rock-salt CsCl (space group Fm-3m), (110) surface, 12.5 Å film / HSE06+D3(BJ) / calculated Eg^dir 5.261 eV; vs lab value: bulk CsCl (Pm-3m): band gap = 8.3 eV
In2Ga2AlP5 (space group R3m), (11-20) surface, 4.0 Å film / revPBE+D3(BJ) / E_vac − E_VBM 5.6 eV
WSeTe (space group #164) / DFT-PBE / calculated band-gap energy 0.6 eV
barium lanthanum hafnium oxide (BaLa2HfO6), (001)-cut slab, thickness: approx. 9 Å, indexing: ordered cell / r2SCAN+rVV10 / E_vac − E_VBM 4.1 eV